Calculated properties

NaCu2LaP2 (P-3m1) by PBEsol => calculated electronic band gap 0.00 eV
CaCO3 (R32) by PBEsol => atomic volume 12.4 Å³/atom [expt.: CaCO3 (R-3c): volume 12.20 Å³/atom (diffraction)]
CrFeB4 (P6/mmm) by PBEsol => atomic volume 7.3 Å³/atom
rutile TiO2 (P42/mnm) by HSE06 => atomic volume 10.3 Å³/atom [expt.: volume 10.41 Å³/atom (diffraction)]
LaNbO4 (I41/amd) by WC => CBM effective mass 1.08 mₑ
Nb4Cd3 (I4/mmm) by PET-OMat-S (machine-learned potential) => bulk modulus B 92 GPa
VIr3 (Pm-3m), at a pressure of 2 GPa by LDA => atomic volume 13.4 Å³/atom [expt.: VIr3 (Pm-3m) at ambient pressure: volume 13.85 Å³/atom (diffraction)]
AlB4NP4 (R3m), at 10 GPa by r2SCAN (remark: doubtful: the k-mesh, or the interpolation on it, may be too coarse) => cell parameter a 3.077 angstrom, unit-cell edge length c 40.67 angstrom
Zr5Ru4In (P4/mmm), uniaxial strain ∥ [100]: -1.2% by PET-OMAD-S (machine-learned potential) => elastic strain energy 1.817 meV/atom, axial stress under uniaxial loading (tensile positive) -2.741 GPa
ZrSn2S6 (P-31m), P-31m ordering, 33% unlike pairs by PET-OMat-S+D3(BJ) (machine-learned potential) => enthalpy of formation -0.89 eV atom⁻¹
NaLiCrO4 (I-4) by LAK => CBM effective mass 3.66 mₑ
CuAl2 (I4/mmm) by EAM (force field) => shear modulus (VRH average) 37.31 GPa, Hill-averaged Young's modulus 99.73 GPa, elastic stiffness coefficient c11 157.0 GPa, elastic stiffness coefficient c12 65.04 GPa, elastic stiffness coefficient c13 86.45 GPa, elastic stiffness coefficient c33 125.6 GPa [expt.: CuAl2 (I4/mcm): shear modulus 41.4 GPa (4.2 K, ultrasonic pulse-echo); CuAl2 (body-centred tetragonal, I4/mcm): Young's modulus 105 GPa]
Li4ZrS4 (I-42m) by SevenNet-0 (machine-learned potential) => elastic stiffness coefficient c44 10.37 GPa, ν (Hill average) 0.275, polycrystalline longitudinal elastic wave velocity v_l 4.461 km/s, speed of sound (shear waves, polycrystal) 2.484 km/s, Debye temperature derived from elastic moduli 291.5 K
Tl2CdZnF6 (Fm-3m) by AM05 => bulk modulus B 70 GPa
SnNi3S4 (P-43m) by r2SCAN => lowest optical-branch frequency at the BZ center (negative for an imaginary mode) 95.46 1/cm
Ti8CuPdZn2 (I4/mmm) by PET-OMAD-S (machine-learned potential) => elastic stiffness coefficient c44 87.89 GPa, ν (Hill average) 0.350, polycrystalline longitudinal elastic wave velocity v_l 5.288 km/s, speed of sound (shear waves, polycrystal) 2.539 km/s, Debye temperature derived from elastic moduli 340.9 K